{"formula": "NaO₃I", "sg": "R3m", "xc": "r²SCAN", "atomic volume [Å^3/atom]": 17.6, "experiment": "NaO3I (Pna21): volume = 14.94 Å³/atom (diffraction)"}
{"formula": "NaTe", "sg": "P6₃/mmc", "case": "at 0.5 GPa", "xc": "AM05", "remark": "doubtful: the cell's symmetry or starting geometry may have kept it from a lower structure", "atomic volume [Å^3/atom]": 31.9}
{"formula": "PbSc₄AsTe₂", "sg": "P2/m", "xc": "OFR2", "atomic volume [Å^3/atom]": 23.9}
{"formula": "SnTaHfTe₆", "sg": "P3m1", "case": "+1.5% uniaxial strain along [1-100]", "xc": "rev-vdW-DF2", "atomic volume [Å^3/atom]": 29.9}
{"formula": "Au₈Ni", "sg": "I4/mmm", "xc": "GGA-PBEsol", "atomic volume [Å^3/atom]": 16.3}
{"formula": "C18H12Br4", "sg": "P-1", "case": "at 4 GPa", "xc": "BEEF-vdW", "atomic volume [Å^3/atom]": 11.1}
{"formula": "NiAgSn2", "sg": "P21/m", "case": "-3% uniaxial strain along [010]", "xc": "GGA-PBEsol", "atomic volume [Å^3/atom]": 18.6}
{"formula": "tungsten diarsenide", "sg": "I4/mcm", "xc": "r²SCAN", "atomic volume [Å^3/atom]": 16.8}